Calculated properties

Within HSE06, Ca3Be2TiSi2As6O20 [P-3c1] is found to have a calculated minimum direct band gap of 3.97 eV and a calculated E_g^SOC of 3.96 eV.
KBi(SO4)2 [R32] was studied in r2SCAN, where its calculated minimum direct band gap equals 4.96 eV and its calculated E_g^SOC equals 3.64 eV.
Within HSE06, YLa2Rb3O6 [C2/m] is found to have a calculated minimum direct band gap of 4.92 eV and a calculated E_g^SOC of 4.82 eV.
As measured, Li3Sb (P63/mmc) has a band gap of 1.0 eV (hexagonal, n-type photocathode). As measured, Li3Sb (Fm-3m) has a smallest direct gap of 3.1 eV (film, optical). Within HSE06, α-Li3Sb is found to have a calculated minimum direct band gap of 2.43 eV, a calculated E_g^SOC of 0.73 eV and a calculated direct band gap with SOC of 2.22 eV.
Within HSE06, WMnO4 [C2/c] is found to have a calculated minimum direct band gap of 3.48 eV and a calculated E_g^SOC of 3.31 eV.
Li2CaPbF8 [I-4] was studied in r2SCAN, where its calculated minimum direct band gap equals 3.89 eV and its calculated E_g^SOC equals 3.77 eV.
Within r²SCAN+U, Ba2MgPuO6 [Fm-3m] is found to have a calculated minimum direct band gap of 1.30 eV and a calculated E_g^SOC of 1.18 eV.
Within HSE06, Nb2Mg4O9 [P-3c1] is found to have a calculated minimum direct band gap of 5.27 eV and a calculated E_g^SOC of 5.25 eV.
Li2CoCrO4 [P2/m] was studied in HSE06, where its calculated minimum direct band gap equals 3.80 eV.
GaInZnTe4 [I-4] was studied in HSE06, where its calculated minimum direct band gap equals 1.87 eV, its calculated E_g^SOC equals 1.56 eV and its calculated direct band gap with SOC equals 1.56 eV.
Within HSE06, CsGdMnSe3 [Cmcm] is found to have a calculated minimum direct band gap of 2.99 eV.
TcY6O12 [R-3] was studied in HSE06, where its calculated minimum direct band gap equals 1.64 eV.
LiAuIn2Se4 [I-42m] was studied in HSE06, where its calculated minimum direct band gap equals 1.14 eV, its calculated E_g^SOC equals 1.06 eV and its calculated direct band gap with SOC equals 1.06 eV.
Ga2SrSe4 [Cccm] was studied in HSE06, where its calculated minimum direct band gap equals 2.88 eV and its calculated E_g^SOC equals 2.74 eV.
YI2Cl [C2/m] was studied in HSE06, where its calculated minimum direct band gap equals 3.88 eV, its calculated E_g^SOC equals 3.60 eV and its calculated direct band gap with SOC equals 3.72 eV.
Within HSE06, PdAcNaO3 [Immm] is found to have a calculated minimum direct band gap of 2.25 eV, a calculated E_g^SOC of 1.75 eV and a calculated direct band gap with SOC of 2.27 eV.
Within r2SCAN, Ga16Sr8S31 [P1] is found to have a calculated minimum direct band gap of 2.28 eV.
IrCuBa2O6 [I4/m] was studied in HSE06, where its calculated minimum direct band gap equals 1.88 eV.
NdOHSe [P2_1/m] was studied in HSE06 (remark: 4f levels left out), where its calculated minimum direct band gap equals 3.50 eV.
Within HSE06, In2MnSe3S [P1] is found to have a calculated minimum direct band gap of 2.11 eV.
Measurements on Ag2Bi2Al2S3Cl8 (P-62c) find a band gap of 2.2 eV (powder, diffuse reflectance). Ag2Bi2Al2S3Cl8 [P-62c] was studied in r²SCAN+rVV10, where its calculated minimum direct band gap equals 2.14 eV and its calculated E_g^SOC equals 1.39 eV.
Within HSE06, FeNiCs2S4 [Fddd] is found to have a calculated minimum direct band gap of 1.65 eV.
Within r²SCAN+rVV10, Be2YCsCl8 [R-3] is found to have a calculated minimum direct band gap of 4.49 eV.
InSe3 [P1] was studied in HSE06, where its calculated minimum direct band gap equals 1.81 eV and its calculated E_g^SOC equals 1.66 eV.